DFT results

Mg2SnSiO6 (R3) was studied in PBEsol, where its formation energy equals -2.50 eV per atom.
demicheleite-(Cl) (BiSCl) was studied in PBE+D3(BJ), where its computed widest gap near the Fermi level equals 1.803 eV and its computed gap between filled and empty levels equals 1.803 eV. When BiSCl (Pnma) is measured, the band gap is 1.89 eV (experimental value quoted from Springer Materials).
Within PBEsol+D3(BJ), the (11-20) ordered Cd0.4Zn0.6S surface (R3m) (3.9 Å thick film) is found to have an ionization potential of 6.29 eV.
A sheet of TaMo2S5Se (Cm) (1 layer) was studied in PBE+D3(BJ), where its cleavage energy equals 0.59 J/m².
The point defect Si(Ga) (site 2 of 2) in ordered Ga0.5Al0.5As (Cm) (on 1 of 9 sublattice sites) was studied in revPBE (remark: doubtful: it includes the strain energy of another functional's geometry), where its substitution energy equals 1.57 eV.
Within PBE+D3(BJ), the (001) MgSiO3 surface (C2/m) (22.2 Å thick film) is found to have an electron affinity of 3.58 eV.
Within PBE, a neutral Co vacancy in O3-NaCoO2 (R-3m) (28-atom cell) is found to have a mean outward shift of the defect site's first shell of neighbours of 0.218 Å and a largest shift of a host atom of 0.234 Å.
NiSe (P4/nmm) was studied in LDA, where its density of states within about 0.2 eV of the Fermi level equals 1.043 states/eV per atom and its mean Fermi velocity equals 3.187 10⁵ m/s.
A vanadium atom occupying a Mo lattice site (site 1 of 3) in MoSTe (Cm) (on 1 of 9 sublattice sites) was studied in r2SCAN (remark: doubtful: it includes the strain energy of another functional's geometry), where its substitution energy equals 0.13 eV.
Within PET-OMat-S (machine-learned potential), the point defect Si(P) in As3P (R-3m) (on 1 of 8 sublattice sites) is found to have a substitution energy of 0.13 eV.
The (10-10) surface of Mn3Ir (P63/mmc) (8.8 Å film) was studied in LDA (remark: doubtful: it includes the strain energy of another functional's geometry), where its surface energy equals 3.33 J/m².
the (110) Pt2AgZn surface (P4/mmm) (4.0 Å thick film) was studied in PBEsol (remark: doubtful), where its density of states within about 0.2 eV of the Fermi level equals 0.622 states/eV per atom.
the (001) KVSe2 surface (C2/c) (10.4 Å thick film) was studied in PBE (remark: doubtful: it includes the strain energy of another functional's geometry), where its surface energy equals 0.68 J/m².
ordered AlAs0.5Sb0.5 (P-4m2) was studied in PBE, where its lattice constant a equals 4.236 Å, its lattice constant c equals 11.93 Å, its density equals 3.889 g/cm³, its mean distance to the nearest neighbour equals 2.575 Å and its shortest distance between two atoms equals 2.522 Å.
Within rev-vdW-DF2, the point defect P(Se) (next to 3 Pt) in HfPtSe4 (P-3m1) (on 1 of 16 sublattice sites) is found to have a density of states within about 0.4 eV of the Fermi level of 0.231 states/eV per atom.
Within PBE, the (11-20) ZnSiP2 surface (R3m) (5.7 Å thick film) (remark: doubtful: it includes the strain energy of another functional's geometry) is found to have a surface energy of 0.63 J/m².
Within PBE, the (11-20) wurtzite BeSe surface (P6_3mc) (7.3 Å thick film) is found to have a mean distance to the nearest neighbour of 2.178 Å, a distance between the film's outermost nuclei of 5.716 Å and a shortest distance between two atoms of 2.149 Å.
the (001) ordered Ge0.5Si0.5O2 surface (P2_1/c) (4.7 Å thick film) was studied in PBE0@PBE, where its electron affinity equals 2.96 eV.
Within rev-vdW-DF2, the point defect In(Pt) in TaPtSe4 (P-3m1) (on 1 of 4 sublattice sites) is found to have a substitution energy of 0.52 eV.
Within SevenNet-l3i5 (machine-learned potential), the point defect V(Te) (q = 0) (site 6 of 7) in ordered WSe0.25Te1.75 (P3m1) (pure-element reservoirs, 36-atom supercell) (remark: doubtful: it includes the strain energy of another functional's geometry) is found to have a formation energy of 2.32 eV.
Within r2SCAN, the (001) TiPt8 surface (I4/mmm) (7.9 Å thick film) is found to have a density of states within about 0.2 eV of the Fermi level of 0.940 states/eV per atom.
Within PBE, the point defect Ga(Sb) (q = 0) (next to 3 Ga and 1 In) in In2GaSbAs2 (P3m1) (pure-element reservoirs, 36-atom supercell) is found to have a formation energy of 1.07 eV.
The point defect V(P) (q = 0) (site 1 of 2) in ordered GaP0.5As0.5 (Cm) (pure-element reservoirs, 32-atom supercell) was studied in SevenNet-l3i5 (machine-learned potential), where its formation energy equals 2.72 eV.
Within PBEsol, ordered GaP0.8As0.2 (Cm) (remark: doubtful) is found to have a mean electron effective mass of 0.32 electron masses.